r2SCAN+rVV10 run on SnCdTe2 (space group P3m1) (remark: without LO-TO splitting) finished: top zone-centre optical mode = 175 cm⁻¹
rVV10 run on ordered CaI0.5Cl1.5 (space group Cm) (remark: without LO-TO splitting) finished: top zone-centre optical mode = 269 cm⁻¹
DFT-PBEsol run on TaPtGe (space group P21/m), lattice fixed to that of VPtGe (remark: without LO-TO splitting) finished: top zone-centre optical mode = 286 cm⁻¹
MACE-MPA-0 (machine-learned potential) run on Al2In2N2PAs (space group Pmm2), (100) in-plane biaxial strain of +2% (remark: doubtful: it relaxed to a cell whose proportions differ from the given one's by over 8%; without LO-TO splitting) finished: top zone-centre optical mode = 584 cm⁻¹
PET-MAD-S 1.6 (machine-learned potential) run on HgZn2S2Te (space group Imm2) (remark: without LO-TO splitting) finished: top zone-centre optical mode = 285 cm⁻¹
MACE-MPA-0 (machine-learned potential) run on Ba2PdAuP2 (space group P-6m2), at 6 GPa (remark: without LO-TO splitting) finished: top zone-centre optical mode = 269 cm⁻¹
PET-MAD-S 1.6 (machine-learned potential) run on ordered RbSrAs0.5Sb0.5 (space group P4mm) (remark: without LO-TO splitting) finished: top zone-centre optical mode = 150 cm⁻¹
DFT-HSE06 run on CdSnSSe (space group P-6m2) (remark: without LO-TO splitting) finished: top zone-centre optical mode = 233 cm⁻¹
DFT-PBEsol run on ordered Al2CS0.5Se0.5 (space group I-4), [100], [001] shear strain component = +3.6% (remark: without LO-TO splitting) finished: top zone-centre optical mode = 757 cm⁻¹
PET-OMAD-S (machine-learned potential) run on zinc-blende SiGe (space group F-43m), at 4.5 GPa (remark: without LO-TO splitting) finished: top zone-centre optical mode = 426 cm⁻¹ [measured: Si0.5Ge0.5 (diamond-type random alloy, Fd-3m): highest zone-centre phonon = 490 cm⁻¹ (film, 300 K, Raman scattering)]
DFT-HSE06 run on CrS (space group P63/mmc) (remark: not the ground state; without LO-TO splitting) finished: top zone-centre optical mode = 281 cm⁻¹
DFT-PBEsol run on LaAuCo2 (space group R3m) (remark: without LO-TO splitting) finished: top zone-centre optical mode = 247 cm⁻¹
PET-OMat-S (machine-learned potential) run on ordered SnS0.4Se0.4Te0.2 (space group R3m), under biaxial strain of +2.4% in the (10-10) plane, other dimensions fixed (remark: without LO-TO splitting) finished: top zone-centre optical mode = 207 cm⁻¹
DFT-PBEsol run on SrTiF6 (space group R-3m), under biaxial strain of -2.25% in the (0001) plane, other dimensions fixed (remark: without LO-TO splitting) finished: top zone-centre optical mode = 640 cm⁻¹
DFT-r2SCAN run on SnGeO4 (space group P2/c) (remark: without LO-TO splitting) finished: top zone-centre optical mode = 791 cm⁻¹
DFT-HSE06 run on Hf2Ti3Pt (space group R-3m) (remark: without LO-TO splitting) finished: top zone-centre optical mode = 376 cm⁻¹
PET-OMat-S (machine-learned potential) run on MgTaCo2 (space group P4/mmm) (remark: without LO-TO splitting) finished: top zone-centre optical mode = 290 cm⁻¹
DFT-PBEsol run on Nb4Cu (space group Fmmm) (remark: without LO-TO splitting) finished: top zone-centre optical mode = 227 cm⁻¹
DFT-PBEsol run on Sr4As2ClBr (space group P2/m), -1% biaxial strain in the (100) plane (remark: without LO-TO splitting) finished: top zone-centre optical mode = 178 cm⁻¹
DFT-r2SCAN run on NaLaIn2Cl6 (space group R3) (remark: without LO-TO splitting) finished: top zone-centre optical mode = 257 cm⁻¹
PET-OMat-S (machine-learned potential) run on In7Sn2 (space group P-31m), -0.8% biaxial strain in the (11-20) plane (remark: without LO-TO splitting) finished: top zone-centre optical mode = 86 cm⁻¹
DFT-PBEsol run on Ga6AlP5As2 (space group R3m) (remark: without LO-TO splitting) finished: top zone-centre optical mode = 443 cm⁻¹
PET-OMAD-S (machine-learned potential) run on Ti2RuZn (space group P4/mmm), -1% [001] uniaxial strain (remark: without LO-TO splitting) finished: top zone-centre optical mode = 296 cm⁻¹
HSE12 run on ZrNbGe2Sb2 (space group P4mm) (remark: without LO-TO splitting) finished: top zone-centre optical mode = 255 cm⁻¹